{"compound": "Ca4CCl4", "space_group": "I4/mmm", "method": "r2SCAN", "mean atomic volume [Å³/atom]": 22}
{"compound": "Cd2SSe", "space_group": "No. 160", "method": "PBEsol", "mean atomic volume [Å³/atom]": 26}
{"compound": "Sc2GeSiO7", "space_group": "Cm", "method": "PBEsol", "mean atomic volume [Å³/atom]": 12}
{"compound": "fcc Cu", "system": "+0.8% uniaxial strain along [111]", "method": "CHGNet 0.3.0 (machine-learned potential)", "mean atomic volume [Å³/atom]": 12, "experiment": "unstrained Cu (Fm-3m): volume = 11.81 Å³/atom (diffraction)"}
{"compound": "PdFe", "space_group": "No. 221", "system": "at 3 GPa", "method": "EAM (force field)", "remark": "not the ground state", "mean atomic volume [Å³/atom]": 13}
{"compound": "Ga2Mn3Ho5", "space_group": "No. 199", "method": "PBE", "mean atomic volume [Å³/atom]": 22}
{"compound": "MnFe6Pt", "space_group": "Cmmm", "system": "at 4.5 GPa", "method": "PBE", "mean atomic volume [Å³/atom]": 12}
{"compound": "LaRu3Si2", "space_group": "P6/mmm", "method": "PBE", "mean atomic volume [Å³/atom]": 17, "experiment": "LaRu3Si2 (P63/m): volume = 16.55 Å³/atom (diffraction)"}
{"compound": "CoCu", "space_group": "P4/nmm", "method": "PBE", "mean atomic volume [Å³/atom]": 11}
{"compound": "Cd2CuO3", "space_group": "Immm", "method": "PBEsol", "mean atomic volume [Å³/atom]": 12}
{"compound": "Pd", "space_group": "No. 225", "method": "PBEsol", "mean atomic volume [Å³/atom]": 15, "experiment": "volume = 14.71 Å³/atom (diffraction)"}
{"compound": "Ga2Re", "space_group": "No. 194", "method": "PET-OMAD-S (machine-learned potential)", "mean atomic volume [Å³/atom]": 16}
{"compound": "trigonal GeSb4Te7", "method": "rev-vdW-DF2", "mean atomic volume [Å³/atom]": 32}
{"compound": "zinc-blende HgTe", "method": "WC", "mean atomic volume [Å³/atom]": 35, "experiment": "volume = 33.70 Å³/atom (diffraction)"}
{"compound": "rock-salt InN", "method": "PBEsol", "remark": "doubtful", "mean atomic volume [Å³/atom]": 13, "experiment": "InN (P63mc): volume = 15.39 Å³/atom (diffraction)"}
{"compound": "NiCdGe2O4", "space_group": "No. 8", "method": "rev-vdW-DF2", "mean atomic volume [Å³/atom]": 12}
{"compound": "CuZnO2", "space_group": "P-6m2", "method": "PBE", "mean atomic volume [Å³/atom]": 11}
{"compound": "TaTiO4", "space_group": "No. 31", "system": "-2% biaxial strain in the (100) plane", "method": "PET-OMat-S (machine-learned potential)", "mean atomic volume [Å³/atom]": 11}
{"compound": "Hf2SrBaO6", "space_group": "No. 25", "method": "SevenNet-l3i5+D3(BJ) (machine-learned potential)", "mean atomic volume [Å³/atom]": 14}
{"compound": "TaSr2ScO6", "space_group": "No. 25", "system": "+1% uniaxial strain along [100]", "method": "PBE", "mean atomic volume [Å³/atom]": 14}
{"compound": "SnHfS4", "space_group": "No. 164", "method": "PBE+D3(BJ)", "mean atomic volume [Å³/atom]": 22}
{"compound": "Al8P2As3Sb3", "space_group": "P3m1", "system": "+2.4% uniaxial strain along [0001]", "method": "PET-MAD-S 1.6 (machine-learned potential)", "mean atomic volume [Å³/atom]": 25}
{"compound": "hexagonal close-packed Ti", "method": "PBE", "mean atomic volume [Å³/atom]": 17, "experiment": "volume = 17.64 Å³/atom (diffraction)"}
{"compound": "ScAgCs2F6", "space_group": "No. 225", "method": "PBEsol", "mean atomic volume [Å³/atom]": 18}
{"compound": "Al10MoW", "space_group": "No. 149", "system": "-1.5% uniaxial strain along [11-20]", "method": "PBEsol", "mean atomic volume [Å³/atom]": 15}
{"compound": "NbW3C2N2", "space_group": "Pmm2", "method": "PET-MAD-S 1.6 (machine-learned potential)", "mean atomic volume [Å³/atom]": 11}
{"compound": "SnSi6C7", "space_group": "R3m", "system": "+1.5% uniaxial strain along [11-20]", "method": "PBE", "mean atomic volume [Å³/atom]": 11}
{"compound": "Li2MnCrF7", "space_group": "Imma", "method": "PBE+U", "mean atomic volume [Å³/atom]": 13}
{"compound": "perovskite RuCaO3", "method": "PBEsol", "mean atomic volume [Å³/atom]": 11, "experiment": "volume = 11.29 Å³/atom (diffraction)"}
{"compound": "Hf2TiSiO8", "space_group": "I-4m2", "system": "+1.2% uniaxial strain along [110]", "method": "PBEsol", "mean atomic volume [Å³/atom]": 11}
{"compound": "Zn3CaO4", "space_group": "No. 38", "system": "+1% biaxial strain in the (010) plane", "method": "MACE-MPA-0+D3(BJ) (machine-learned potential)", "mean atomic volume [Å³/atom]": 14}
{"compound": "CaC2-type LaC2", "system": "+1.6% uniaxial strain along [001]", "method": "MACE-MPA-0 (machine-learned potential)", "mean atomic volume [Å³/atom]": 17, "experiment": "unstrained LaC2 (I4/mmm): volume = 16.95 Å³/atom (diffraction)"}